Computed values

Task: estimate the DFT-r2SCAN result for TiGeO4 in #166 (remark: doubtful).
Answer: hole mass (harmonic mean over directions) 2.024 m_e

Task: estimate the WC result for cubic CsPbBr3 in Pm-3m.
Answer: hole mass (harmonic mean over directions) 0.139 m_e
Measurements on CsPbBr3 (Pnma) find a hole mass of 0.26 m_e (angle-resolved photoelectron spectroscopy).

Task: estimate the DFT-PBE result for Si4C3Ge in #8 (uniaxially strained by -1.5% along [100]).
Answer: volume 12.7 Å³ per atom

Q: What does SevenNet-l3i5+D3(BJ) (machine-learned potential) give for Sc4AlN5 in C2/m?
A: The formation energy is -1.91 eV per atom.

Task: estimate the DFT-PBEsol result for the Ta-Nb-Al compound Ta3NbAl4 in #139 (constrained to the Ta3NbRu4 lattice).
Answer: density of states within about 0.2 eV of the Fermi level 0.683 states/eV per atom

Task: estimate the MACE-MPA-0 (machine-learned potential) result for the sodium lanthanum titanium oxide NaLaTi2O6 in #123.
Answer: shear modulus (Hill average) 95.52 GPa, Young's modulus (Hill average) 245.3 GPa, Poisson's ratio (Hill average) 0.284, longitudinal speed of sound in a polycrystal 8.030 km/s, transverse speed of sound in a polycrystal 4.411 km/s and elastic Debye temperature 640.1 K

Q: What does DFT (LDA) give for the tin cadmium oxide SnCdO2 in #11 (remark: doubtful: it includes the strain energy of another functional's geometry)?
A: The formation energy is -1.19 eV per atom.

Task: estimate the SevenNet-0 (machine-learned potential) result for the scandium indium oxide ScInO3 in #148.
Answer: volume 12.6 Å³ per atom